Computed values

r²SCAN+U gives Ba8Y4CuW3O24 (I4/mmm) (remark: not an altermagnet) a transport spin polarization for the optimal current direction of 0.00 %, a largest altermagnetic splitting between spin-up and spin-down bands of 0.00 eV and an average altermagnetic (AM) splitting of opposite-spin bands of 0.000 eV.
DFT (r2SCAN) predicts that ThMnSi2 (thorium manganese silicide) (Cmcm, no. 63) has a net magnetic moment μ of 0.00 μB/atom.
r²SCAN+D4 predicts that sulfur (P3121, no. 152) has a bulk modulus K of 16 GPa. Measurements on S (orthorhombic, Fddd) find a bulk modulus of 7.7 GPa.
DFT (r2SCAN) gives CuScO (P3) a crystallographic density Dx of 5.25 g/cm³, an energy relative to the most stable decomposition products of 114 meV per atom, an atomisation energy per atom of 5.72 eV per atom and a D(EF) of 0.26 per eV per atom.
DFT (r2SCAN) gives GdSbO3 (Pnma, no. 62) a mean atomic volume of 15.4 Å³/atom.
r²SCAN+DMFT at 600 K with a fixed double counting gives Fe6PdCuAl8 intermetallic (P4/mmm, no. 123) (double counting: fixed, bands: r2scan, kelvin: 600) a share of the density of states projected onto magnetic ions at the poorer gap edge in dynamical mean-field theory (0 if there is no gap or a wide band sets it) of 0.00 %.
Slack's formula on r²SCAN's elastic constants gives baddeleyite (zirconia) a lattice thermal conductivity estimated with the Slack equation at room temperature of 11.9 W m-1 K-1. Measurements on it find a thermal conductivity of 7.1 W/(m K) (monoclinic, ceramic, 298 K).
DFT (r2SCAN) gives Cs3Hg2SnBi (P21/m) a net magnetic moment μ of 0.00 μB/atom.
DFT (r2SCAN) gives Cs2K2LiInSn3 (Cc) a formation enthalpy of -0.36 eV per atom.
r²SCANh gives LaSc(BH4)6 (Fm-3, no. 202) a formation enthalpy of -0.32 eV per atom.
DFT (r2SCAN) gives RaAg2Au4 intermetallic (P-1, no. 2) a crystallographic density Dx of 12.83 g/cm³, an energy relative to the most stable decomposition products of 23 meV per atom, an atomisation energy per atom of 3.33 eV per atom and a D(EF) of 0.26 per eV per atom.
r²SCAN+rVV10 predicts that Ag2Zn3SiAs4 (P-3m1, no. 164) has a mean atomic volume of 19.8 Å³/atom.
r²SCAN+rVV10 predicts that GaI3 (P6322) (no spin) has a crystallographic density Dx of 4.84 g/cm³ and an atomisation energy per atom of 2.27 eV per atom. As measured, GaI3 (monoclinic, P21/c) has a density of 4.5 g/cm³ (298 K). As measured, GaI3 (phase not stated) has a cohesive energy of 2.15 eV per atom (heats of formation).
DFT (r2SCAN) predicts that NbMnAuSnSi (C2/m, no. 12) has a formation enthalpy of -0.36 eV per atom.
r²SCAN+rVV10 predicts that TaNF2 (Pnma, no. 62) has a calculated direct band gap of 2.34 eV.
DFT (r2SCAN) gives Rb2SrBeH6 (rubidium strontium beryllium hydride) (Pmc21, no. 26) a crystallographic density Dx of 2.61 g/cm³, an energy relative to the most stable decomposition products of 72 meV per atom and an atomisation energy per atom of 2.50 eV per atom.
GW (G0W0 from HSE06) predicts that B3NO6 (P1, no. 1) has a calculated Eg of 5.98 eV.
DFT (r2SCAN) gives InGe2 (indium germanide) (R-3m, no. 166) a formation enthalpy of 0.02 eV per atom.
r²SCAN+U+rVV10 predicts that vanadium(III) fluoride (R-3c, no. 167) has a mean atomic volume of 11.9 Å³/atom. In experiments on it, the volume is 12.95 Å³/atom (diffraction).
r²SCAN+rVV10 predicts that tellurium monoxide (P21, no. 4) has a mean atomic volume of 21.9 Å³/atom.
DFT (r2SCAN) gives AuAl intermetallic (Pnma, no. 62) a net magnetic moment μ of 0.00 μB/atom.
DFT (r2SCAN) predicts that the (112) facet of WFeB (tungsten iron boride) (Pnma, no. 62) has a surface energy σ of 3.18 J/m².
r²SCAN+rVV10 predicts that TlSbSe2 (P21/m, no. 11) has a mean atomic volume of 28.1 Å³/atom. Experiment gives TlSbSe2 (Cmmm) a volume of 28.21 Å³/atom (diffraction).
DFT (r2SCAN) predicts that L12 Mn3Ir (Pm-3m, no. 221) has a largest atomic magnetic moment of 3.74 μB, a magnetisation μ0M of 0.78 T, a magnitude of the spin polarisation P at the Fermi energy of 37 % and an energy gain of the FM state over the most stable alternative spin configuration of -398.9 meV per magnetic atom. In the lab, it shows an ordered moment of 2.6 μB (L12 (AuCu3 type), for Mn).